First-principles data

RbZnBr3 (space group P21)
functional: DD-RSH-CAM with spin-orbit coupling
calculated energy band gap: 7.1 eV

MgB (space group R3̄m)
functional: r2SCAN+rVV10, harmonic
min. optical phonon freq. at Γ (DFT-r2SCAN, neg. if imag.): 204 1/cm
ω_max(Γ) (r2SCAN, no LO-TO splitting): 636 1/cm
lowest phonon frequency at cell-doubling wave vectors from r2SCAN (negative values denote imaginary modes): 64 1/cm
r2SCAN most negative phonon frequency (0 if no imaginary modes): 0 1/cm
highest frequency in the r²SCAN phonon dispersion: 860 1/cm
centre of gravity of the r²SCAN vibrational density of states: 422 1/cm

CaPbTe₂ (space group Fd3̄m)
functional: r2SCAN+rVV10
total magnetic moment per atom: 0.0 Bohr magnetons per atom

GeVO4 (space group I41md), (100) surface
functional: r2SCAN+U
remark: with the H2O split
H₂O adsorption energy at a metal or metalloid cation site: -1.18 eV
E_ads(H₂O) − E_ads(NH₃) on a metal or metalloid ion: 0.15 eV

Ni₂CrS₄ (space group Imma)
functional: r²SCAN
volumetric mass density: 4.43 g/cm^3
formation energy with respect to competing phases: 20 meV atom⁻¹
cohesive energy Ec: 4.19 eV atom⁻¹
density of states at the Fermi level: 0.36 per eV per atom

Y2Ge2O7 (space group C2/m), (111) surface
functional: r²SCAN
surface energy per unit area: 1.2 J/m²

NaSr₃Be₃(BO₃)₃F₄ (space group R3m)
functional: r²SCAN
volumetric mass density: 3.52 g/cm^3
formation energy with respect to competing phases: 44 meV atom⁻¹
cohesive energy Ec: 6.01 eV atom⁻¹

Y5Zr3N8 (space group R-3m), interstitial S
functional: r²SCAN
remark: with one N atom pushed out of its site, with the framework broken
binding energy (BE) of one additional S atom: -3.16 eV

Lu₂ZrO₅ (space group Cmcm)
functional: PBEsol ΔSCF, scaled to measurement
estimated lowest 4f→5d absorption energy of Ce³⁺: 3.15 eV

ZrGeSb (space group P4/nmm)
functional: GGA-PBEsol
volume: 21 A^3/atom

(101)-oriented Sr₂NbO₄ surface (space group I4/mmm)
functional: r²SCAN
F adsorption energy (r2SCAN): -3.401 eV

Hf₃ZrBN₃ (space group Pm3̄m)
functional: r²SCAN
total magnetic moment per atom: 0.0 Bohr magnetons per atom

Sc₃TaN₄ (space group P6₃/mmc)
functional: r2SCAN+rVV10
volumetric mass density: 7.06 g/cm^3
formation energy with respect to competing phases: 6 meV atom⁻¹
cohesive energy Ec: 7.13 eV atom⁻¹
density of states at the Fermi level: 0.06 per eV per atom

Cu₃VTe₂Se₂ (space group Cmm2)
functional: r²SCAN
remark: no self-trapped carrier was found
self-trapping energy of the electron polaron: 0.00 eV

SrLaPtAs₂ (space group C2/m)
functional: r²SCAN
volume: 25 A^3/atom

MnSiB (space group P21/m), (011) surface
functional: r²SCAN
surface energy per unit area: 2.1 J/m²

Ba3SiO5 (space group I4/mcm)
functional: r²SCAN
surface V_O formation energy: 5.82 eV

(0001)-oriented CrRu₃ surface (space group P6₃/mmc)
functional: r²SCAN
r2SCAN Ead(H₂O): -0.66 eV
r2SCAN Ead(NH₃): -1.04 eV
H₂O adsorption energy minus NH₃ adsorption energy with the r2SCAN meta-GGA functional: 0.379 eV

ZnAlPS (space group Pmn21)
functional: HSE
calculated Eg^dir: 2.91 eV

K₆Pb₂O₅ (space group P1̄)
functional: the study of doping limits (r2SCAN, against HSE06's band edges)
n-type dopability limit below the conduction-band minimum (CBM): 0.26 eV

CuC6O2NH4 (space group P21/c)
functional: HSE
calculated Eg^dir: 2.57 eV

Ge₂Te₃ (space group P3̄1m)
functional: r2SCAN+D4
energy of exfoliation: 12.6 meV/Å²

LaNi₄Rh (space group Cmmm)
functional: r²SCAN
total magnetic moment per atom: 0.4 Bohr magnetons per atom

ScNi2Ga (space group Fm-3m), (110) surface, no spin
functional: r²SCAN
surface energy per unit area: 1.5 J/m²